Benchmark for ScNiB4 (Pbam)

### Volume
| source | value | notes |
|---|---|---|
| DFT-r2SCAN | 8.72 Å³/atom | calculated |
| DFT-PBE | 8.79 Å³/atom | calculated |
| experiment | 8.84 Å³/atom | diffraction |